Simulation summary

| Compound | Space group | System | Functional | Remark | Result | measured |
|---|---|---|---|---|---|---|
| hexagonal copper indium oxide | #194 | constrained to the CuGaO$_{2}$ lattice | PBE | - | calculated lowest direct band-gap energy E$_{dir}$ 1.238 eV | - |
| tetragonal CdMnO$_{3}$ | #140 | - | PBEsol+U | - | magnetic moment 0.0 μB per atom | - |
| wurtzite-derived zinc silicon nitride | - | uniaxially strained by -0.75% along [100] | HSE06@PBE | - | calculated lowest direct band-gap energy E$_{dir}$ 5.182 eV | - |
| ErNbC2 | R-3m | - | PBEsol | doubtful | c-axis lattice parameter 16.44 Å | - |
| monoclinic BrClV | #8 | 0.5 GPa | PBE+D3(BJ) | doubtful: differences from other cells or methods may come from unequal k-meshes, smearings or other settings | highest spin magnetic moment among all atomic sites 2.312 Bohr magnetons | - |
| KLiTa2O6 | C2 | -1% biaxial strain in the (010) plane | LDA | - | calculated bandgap 4.1 eV | - |
| trigonal C$_{3}$Nb$_{2}$Si$_{3}$Sn$_{2}$ | #156 | - | optB88-vdW | - | average DOS within approximately ±0.2 eV of the Fermi level 0.663 states/eV per atom | - |
| cubic thallium lead iodide | #221 | - | GW (G0W0 from PBE) | - | calculated bandgap 1.9 eV | TlPbI3 (Cmcm): band gap = 2.23 eV (powder, 295 K, diffuse reflectance) |
| hexagonal GeTi | #186 | constrained to the SnGe lattice | MACE-MPA-0 (machine-learned potential) | - | lowest zone-centre optic mode frequency (negative when imaginary) 50.69 cm^-1 | - |
| cubic BiCaTl | #216 | - | PBE+D3 | - | atomic volume 34 Å³/atom | - |
| monoclinic BiNaP$_{2}$Se$_{6}$ | #4 | - | HSE06@PBE | doubtful: the k-points may have missed a band edge, or a crossing of bands | calculated bandgap 2.5 eV | - |
| rhombohedral Al$_{2}$GaLuO$_{6}$ | #146 | - | MACE-MPA-0+D3(BJ) (machine-learned potential) | - | Voigt–Reuss–Hill shear modulus 95.11 GPa; Hill Young's modulus E$_{H}$ 246.6 GPa; elastic stiffness c11 362.8 GPa; elastic stiffness c12 171.8 GPa; elastic stiffness c13 116.5 GPa; elastic stiffness c33 300.3 GPa | - |